PBE+D3(BJ) run on ordered CdS0.5Se0.25Te0.25 (space group P3m1), P3m1-ordered, unlike-pair fraction 20% (remark: doubtful: it includes the strain energy of another functional's geometry) finished: energy per atom referenced to the P3m1-ordered phase with 40% unlike pairs = -2.320 meV atom⁻¹
DFT-LDA run on HfSSe (space group P3m1) finished: VRH shear modulus G = 32.19 GPa, VRH-averaged elastic modulus E = 78.09 GPa, elastic tensor component C11 = 143.3 GPa, elastic tensor component C12 = 29.61 GPa, elastic tensor component C13 = 12.86 GPa
MACE-MPA-0 (machine-learned potential) run on Hf1 In3 N4 (space group Pm-3m) (remark: without LO-TO splitting) finished: highest-frequency Γ mode without LO–TO splitting = 400 cm^-1
GGA-PBEsol run on ZrSiSe (zirconium silicon selenide) (space group P4/nmm), with the lattice vectors of ZrSiS finished: average nearest-neighbor distance ⟨dNN⟩ = 2.613 Å, mean Se-site bond distance (CN = 5) = 2.712 Å
r2SCAN meta-GGA run on TaCrMo2N4 (space group P-6m2) finished: electronic density of states near the Fermi level (within about 0.2 eV) = 0.482 states/eV per atom
HSE06@PBE run on Cd3 Se1 Te2 (space group P3m1), uniaxially strained by +2% along [0001], zero transverse strain finished: theoretical minimum direct energy gap = 0.829 eV
GGA-PBE run on Al1 Ru1 Ta1 Ti1 (space group Pmmm) (remark: doubtful: it relaxed to a cell whose proportions differ from the given one's by over 8%) finished: electronic density of states near the Fermi level (within about 0.2 eV) = 0.833 states/eV per atom, average vF = 3.596 10⁵ m/s
GGA-PBEsol run on Mo1 S4 Ta1, ultrathin sheet, strained -0.8% along both in-plane axes finished: work function Φ = 5.99 eV
PBE+D3(BJ) run on BiTe (bismuth monotelluride) (space group P-3m1) finished: cell length a = 4.421 Å, lattice parameter c = 23.72 Å, volumetric mass density = 8.351 g/cc, average nearest-neighbor distance ⟨dNN⟩ = 3.099 Å, shortest center-to-vertex distance in the Te coordination polyhedron = 3.071 Å, longest Te bond length in the first coordination shell = 3.484 Å; vs observed: a = 6.47 Å (298 K), density = 8.16 g/cm³ (tsumoite, hexagonal)
BLYP run on ordered Cd0.5Hg2.5Sb2 (space group P-42m) (remark: doubtful: it includes the strain energy of another functional's geometry) finished: heat of formation = 0.23 eV per atom
GGA-PBEsol run on Nb1 O8 Ti2 W1 (space group Pm), under biaxial strain of +3.6% in the (100) plane finished: volume = 11.1 Å^3/atom
DFT-LDA run on CdSnO2 (space group P4/nmm), at 1 GPa finished: theoretical band gap = 0.94 eV
r2SCAN meta-GGA run on Ge2 Si1 (space group I4/mmm) (remark: doubtful: it relaxed to a cell whose proportions differ from the given one's by over 8%) finished: heat of formation = 0.63 eV per atom
GGA-PBEsol run on ordered SrHf0.5Ti0.5O3 (space group P4/mmm), under an applied pressure of 8 GPa finished: cell length a = 5.578 Å, lattice parameter c = 3.978 Å, volumetric mass density = 6.676 g/cc, average nearest-neighbor distance ⟨dNN⟩ = 2.111 Å, shortest center-to-vertex distance in the Sr coordination polyhedron = 2.789 Å, longest Sr bond length in the first coordination shell = 2.801 Å
GGA-PBE run on Al3 Cu1 Ni1 Ru3 (space group Amm2) finished: volume = 13.1 Å^3/atom
GW (G₀W₀@PBE) run on pyrite-type magnesium difluoride finished: theoretical minimum direct energy gap = 10.86 eV; vs observed: MgF2 (P42/mnm): band gap = 12.4 eV (reflectance)